Formula & Space group & System & experiment & Method & Remark & Result \\
\hline
Si$_3$C$_2$ & Cm & -0.8% biaxial strain in the (001) plane & - & r2SCAN & - & density of states within about 0.2 eV of the Fermi level 0.130 states/eV per atom; energy relative to the unstrained cell 1.392 meV/atom; mean in-plane stress, positive in tension -2.377 GPa \\
Ag$_2$GeTe$_3$ & Imm2 & - & - & PET-OMat-S (machine-learned potential) & without LO-TO splitting & highest zone-center phonon 209 cm⁻¹ \\
Mo$_2$CaO$_4$ & Cmcm & - & - & PBEsol & - & volume 11.1 Å³ per atom \\
Ba2AlNbO6 & Fm-3m & - & - & HSE06 & - & computed smallest direct gap 4.499 eV \\
CsOsF6 & R-3 & - & - & PBEsol & without LO-TO splitting & highest zone-center phonon 663 cm⁻¹ \\
Al$_4$CdAs$_4$S & R3m & -0.75% biaxial strain in the (0001) plane & - & PBEsol & - & energy relative to the unstrained cell 1.261 meV/atom; mean in-plane stress, positive in tension -1.108 GPa \\
ZnAgMg & I4mm & - & - & LDA & - & volume 15.8 Å³ per atom \\
CrTaC & P3m1 & +1.5% biaxial strain in the (11-20) plane & - & r2SCAN & - & lowest optical phonon at the zone centre (negative if imaginary) 179.3 cm⁻¹ \\
Sc$_3$BrCl$_2$I$_6$ & Cm & - & - & rVV10 & - & shear modulus (Hill average) 3.09 GPa; Young's modulus (Hill average) 8.39 GPa; highest zone-centre vibration of the computed cell 410.7 cm⁻¹; energy of mixing from ScBrI2 and ScClI2 in the Cm structure 0.142 meV/atom; Poisson's ratio (Hill average) 0.356 \\
LiGeF$_3$ & R3m & - & - & r2SCAN & - & mean lattice thermal conductivity at 300 K 2.466 W/(m K); lattice thermal conductivity across the c axis at 300 K 2.722 W/(m K); lattice thermal conductivity along the c axis at 300 K 1.952 W/(m K); mean lattice thermal conductivity at 300 K with a single isotope of each element 2.482 W/(m K) \\
HfGeSe & P4/nmm & - & volume = 18.61 Å³/atom (diffraction) & r²SCAN+rVV10 & - & volume 18.6 Å³ per atom \\
CsCl-type PdMn & - & -1.2% biaxial strain in the (001) plane & - & TM & not the ground state; doubtful & mean Fermi velocity 5.164 10⁵ m/s; energy relative to the unstrained cell -2.419 meV/atom \\
SnAgP & R3m & - & - & SOGGA & without LO-TO splitting & highest zone-center phonon 394 cm⁻¹ \\
CuAuRb$_2$Se$_2$ & C2/m & -2% uniaxial strain along [001] & - & PBEsol & - & energy relative to the unstrained cell 1.905 meV/atom; uniaxial stress, positive in tension -0.944 GPa \\
SnGa$_2$ZnSr & Imm2 & - & - & r2SCAN & - & density of states within about 0.2 eV of the Fermi level 0.188 states/eV per atom; Drude plasma energy (mean over directions) 4.040 eV; resistivity times mean free path, ρλ (mean over directions) 26.89 10⁻¹⁶ Ω m² \\
PbLiSb & F$\bar{4}$3m & - & - & LDA & - & volume 29.6 Å³ per atom \\
Ni$_3$Li & Pm$\bar{3}$m & - & - & PBEsol+SOC & - & density of states within about 0.4 eV of the Fermi level 1.362 states/eV per atom; largest spin moment on one atom 0.487 μB; largest orbital moment on one atom, in size 0.048 μB \\
Ga$_2$Zr$_3$Ti & Fmm2 & - & - & SCAN & doubtful: it includes the strain energy of another functional's geometry & formation energy -0.50 eV per atom \\
ZnRu2B2 & P4/mbm & - & - & MACE-MPA-0 (machine-learned potential) & - & formation energy -0.19 eV per atom \\
InGa2Sb3 & I-4m2 & - & - & PET-OMAD-S (machine-learned potential) & - & shear modulus (Hill average) 22.91 GPa; Young's modulus (Hill average) 58.78 GPa; elastic constant C11 82.14 GPa; elastic constant C12 18.22 GPa; elastic constant C13 34.88 GPa; elastic constant C33 66.20 GPa \\
NaKCsAs & P$\bar{3}$m1 & - & - & HSE06 & - & volume 37.7 Å³ per atom \\
IrRu$_3$Hf$_2$Y$_2$ & I4mm & - & - & PBEsol & - & volume 17.8 Å³ per atom \\
NiAgAl & Cmcm & - & - & HSE06 & doubtful: it relaxed to a cell whose proportions differ from the given one's by over 8%; without LO-TO splitting & highest zone-center phonon 317 cm⁻¹ \\
K$_2$CsBr$_3$ & Immm & at 4 GPa & - & TASK & - & computed band gap 7.39 eV \\
rock-salt hafnium monocarbide & - & - & - & HSE06 & - & volume 12.5 Å³ per atom \\
Ti3Cu2 & I4/mmm & - & Cu0.4Ti0.6 (alloy, amorphous): Debye temperature = 306 K (calorimetric, melt-spun ribbon, from low-temperature T^3 term, pulse calorimetry) & PBEsol & - & resistivity times mean free path, ρλ (along c) 18.77 10⁻¹⁶ Ω m²; Poisson's ratio (Hill average) 0.318; longitudinal speed of sound in a polycrystal 5.825 km/s; transverse speed of sound in a polycrystal 3.012 km/s; elastic Debye temperature 412.9 K \\
Si7C & I-42m & at 5 GPa & - & HSE06 & - & computed smallest direct gap 0.935 eV \\
LuNbO4 & P2/c & - & - & r²SCAN+D3(BJ) & - & mean electronic relative permittivity 4.713; long-wavelength refractive index (mean over directions) 2.171 \\
CuBiSeO & P4/nmm & at 12 GPa & - & M05-2X & - & computed smallest direct gap 4.949 eV \\
MgGeZn$_3$O$_5$ & Imm2 & - & - & LDA & - & formation energy -1.71 eV per atom \\
NbNi$_2$PO$_7$ & Cm & - & - & r2SCAN & not the ground state & formation energy -2.09 eV per atom \\
Mg2Hg4Te3Se3 & P1 & - & - & LAK & - & electron effective mass 0.07 electron masses \\